Computed values

Calculations on Cd2MgS3 in #156 with HSE06@PBE yield a computed band gap of 2.54 eV.
With PBEsol, we obtain for Ni6Pt in #12 (ferromagnetic configuration) a computed band gap of 0.00 eV.
Calculations on BaCaO6Zr2 in #38 with HSE03 yield a computed band gap of 4.64 eV.
With HSE06@PBE, we obtain for S2SnZn in #187 (at 0.5 gigapascals) a computed band gap of 1.04 eV.
Calculations on C2SiTi in #156 ((0001) plane strained biaxially by +1%) with GW (G0W0 from PBEsol) yield a computed band gap of 1.77 eV.
Calculations on Pb2SeTe in #166 with vdW-DF-cx yield a computed band gap of 0.61 eV. Experiment gives PbSe0.5Te0.5 (alloy, Fm-3m) a band gap of 0.3 eV (300 K, optical gap).
Calculations on HfTiO4 in Pmc21 (-1.5% biaxial strain in the (100) plane) with HSE06 yield a computed band gap of 4.35 eV. Experimentally, HfTiO4 (orthorhombic, Pbcn) has an optical gap of 3.42 eV (film, annealed, indirect allowed transition, XPS Hf:Ti 0.38:0.62, optical absorption).
With LDA, we obtain for VGe2Sb in R3m a computed band gap of 0.00 eV.
With PBE, we obtain for Bi5Sb3Se12 in Pm a computed band gap of 0.86 eV.
Calculations on HfO4Si in #115 (at 20 gigapascals) with GW (G0W0 from PBE) yield a computed band gap of 3.88 eV. When HfO4Si (amorphous) at ambient pressure is measured, the band gap is 6.0 eV.
With PBEsol, we obtain for GeSr2Te3 in #164 a computed band gap of 0.90 eV.
Calculations on rutile HfO2 in #136 with PBEsol+U yield a computed band gap of 3.84 eV. When HfO2 (monoclinic, P21/c) is measured, the band gap is 5.7 eV.